First-principles data

| Formula | Symmetry | Theory | Mean atomic volume [Å3/atom] | expt. |
|---|---|---|---|---|
| MgAl2GeN4 | I-42m | r2SCAN meta-GGA | 11 | - |
| NbMo | No. 227 | DFT (PBEsol) | 16 | - |
| ordered WS1.25Se0.75 | No. 156 | CHGNet 0.3.0+D3(BJ) (machine-learned potential) | 18 | - |
| AlZr2Cd | No. 123 | DFT (PBEsol) | 20 | - |
| A15 Nb3Ge | Pm-3n | r2SCAN+SOC | 17 | volume 17.25 Å³/atom (diffraction) |
| SnZnAg2STe3 | No. 8 | HISS | 29 | - |
| B19 PtMo | - | HISS | 15 | - |
| ZrSHCl | No. 160 | rVV10 | 17 | - |